Simulation summary

When W₂TeSe₂S (P3m1, #156) is calculated with DFT-HSE06, the theoretical band gap Eg is 0.19 eV.
When HgMnTe₂ (mercury manganese telluride) (R3m, #160) is calculated with DFT-HSE06, the theoretical band gap Eg is 0.00 eV.
We ran DFT-HSE06 on Rb₂FeCl₄ (rubidium iron chloride) (I4/mmm, #139) and found that its theoretical band gap Eg is 3.97 eV.
We ran GW (G0W0@r2SCAN) on barium hexafluoronickelate(IV) (R3̄m, #166) and found that its theoretical band gap Eg is 5.12 eV.
When Sc₂InSn₃ intermetallic (I4₁/amd, #141) is calculated with DFT-r2SCAN, the theoretical band gap Eg is 0.00 eV.
We ran r2SCAN+U+rVV10 on CsNa₂TiCl₆ (cesium sodium titanium chloride) (P1, #1) and found that its theoretical band gap Eg is 1.76 eV.
When Mg₂Ru₇O₁₈ (magnesium ruthenium oxide) (P1̄, #2) is calculated with DFT-HSE06, the theoretical band gap Eg is 0.96 eV.
We ran DFT-HSE06 on UHBr2 (R3m) and found that its theoretical band gap Eg is 2.23 eV.
When K₂Cu₃FeF₁₂ (potassium copper iron fluoride) (P1̄, #2) is calculated with DFT-HSE06, the theoretical band gap Eg is 1.23 eV.
When K₃Np₂PuSe₆ (potassium neptunium plutonium selenide) (C2/m, #12) is calculated with r2SCAN+rVV10, the theoretical band gap Eg is 0.60 eV.
As measured, Sm2Mn3Sb4S12 (C2/m) has an optical gap of 1.5 eV. We ran DFT-HSE06 on Sm2Mn3Sb4S12 (P-1) (remark: 4f levels left out) and found that its theoretical band gap Eg is 1.70 eV.
Experiment gives AgAlSe2 (I-42d) a band gap of 2.7 eV (powder, diffuse reflectance). We ran DFT-HSE06 on chalcopyrite silver aluminum selenide (I4̄2d, #122) and found that its theoretical band gap Eg is 2.31 eV.
We ran DFT-HSE06 on ordered Hg₀.₂₅Cd₀.₇₅Se (P4̄3m, #215) and found that its theoretical band gap Eg is 1.06 eV.
We ran DFT-HSE06 on La₃RhSe₂ (lanthanum rhodium selenide) (I4/mmm, #139) and found that its theoretical band gap Eg is 0.00 eV.
Experimentally, Ag2CdGeS4 (Pna21) has a band gap of 2.32 eV (UV/vis/NIR diffuse reflectance). When Ag2CdGeS4 (I-42m) is calculated with DFT-HSE06, the theoretical band gap Eg is 1.64 eV.
When Rb₂ThPaTe₄ (rubidium thorium protactinium telluride) (P2/m, #10) is calculated with r2SCAN+rVV10, the theoretical band gap Eg is 0.00 eV.
When Bi₃SnO₇ (bismuth tin oxide) (C222₁, #20) is calculated with DFT-HSE06, the theoretical band gap Eg is 0.67 eV.
We ran r2SCAN+rVV10 on Cs4K3NaCl8 (R-3m) and found that its theoretical band gap Eg is 5.39 eV.
When NaV2Se3S (Pm) is calculated with DFT-HSE06, the theoretical band gap Eg is 0.30 eV.
When Ti2SnN (P63/mmc) is calculated with DFT-r2SCAN, the theoretical band gap Eg is 0.00 eV.
When NaLaFeO₄ (sodium lanthanum iron oxide) (I4mm, #107) is calculated with DFT-HSE06, the theoretical band gap Eg is 0.00 eV.
We ran DFT-r2SCAN on Sc₄Co₂Ga₅ intermetallic (P2/m, #10) and found that its theoretical band gap Eg is 0.00 eV.
We ran DFT-HSE06 on Mn₅VP₆O₂₄ (P1, #1) and found that its theoretical band gap Eg is 2.10 eV.
When Fe2(OH)3Cl (P21/c) is calculated with DFT-HSE06, the theoretical band gap Eg is 3.35 eV.